Simulation summary

crystal; space group; case; functional; calculated minimum direct energy gap [eV]; observed
3R-MoS2; -; under biaxial strain of +1% in the (0001) plane; HSE06@PBE; 2.143; -
orthorhombic ordered Sn0.75Ge0.25O2; Pmmm; -; PBE0@PBE; 3.304; -
tetragonal ordered Cs0.5Rb0.5BaCl3; P4/mmm; -; PBE0@PBE; 6.626; -
trigonal TiSiC2; P3m1; -; HSE03; 1.535; -
triclinic ordered Na3.5Li0.5B2O5; P1; under biaxial strain of +2% in the (001) plane; DFT (PBEsol); 3.583; -
LaYO3; P3m1; +1.5% uniaxial strain along [0001]; HSE06 hybrid DFT; 5.987; -
monoclinic Sr2MgTeO6; C2/m; -; r2SCAN meta-GGA; 3.374; -
tetragonal ordered Hf0.25Zr0.5Ti0.25S2; P-4m2; -; DFT (PBE); 0.360; -
LiLu4AlSe8; F-43m; +2.4% biaxial strain in the (110) plane, other dimensions held; HSE06@PBE; 1.413; -
LaBiAl2O6; I-42m; -; HSE06@PBE; 4.175; -
SrCaZr2O6; P4/mmm; -; HSE06@PBE; 5.611; -
elpasolite Cs2LiLaCl6; Fm-3m; -; DFT (PBEsol); 4.505; -
GaAlN2; P3m1; +1.5% biaxial strain in the (0001) plane; HSE06@PBE; 3.607; -
tetragonal Al3PAs2; I-4m2; uniaxial [100] strain of -0.75%; RPBE; 1.909; -
trigonal Mg3Se2Te; P3m1; -; WC; 1.703; -
θ-Al2O3; C2/m; uniaxial [001] strain of -1%; mBJ; 6.806; unstrained Al2O3 (hR10, R-3c): band gap 8.7 eV (ceramic, >99% purity)
monoclinic MoSeTe; Pm; uniaxial [001] strain of +0.5%; HSE06@PBE; 1.232; -
HfSSe; P3m1; -1.5% uniaxial strain along [1-100]; GLLB-SC; 2.139; -
orthorhombic ordered AlSe0.5S0.5; Pmn2_1; uniaxial [001] strain of -0.5%; HSE06@PBE; 2.434; -
cubic K2SiF6; Fm-3m; -; PBEsol+D3; 7.679; optical gap 9.6 eV (powder, 7.3 K, exciton peak in synchrotron VUV luminescence excitation spectrum)
tetragonal AlPO4; I-4; under biaxial strain of +1% in the (001) plane; HSE06@PBE; 7.615; -
rhombohedral ordered Ba0.5Sr0.5TiO3; R3m; -; DFT-LDA; 1.993; Ba0.5Sr0.5TiO3 (alloy, Pm-3m): smallest direct gap 3.96 eV (film, optical transmittance)
pyrochlore Y2Zr2O7; -; -; r2SCAN meta-GGA; 3.425; -
Cs2SnI6 double perovskite; -; uniaxial [001] strain of +1%; HSE06 hybrid DFT; 0.966; -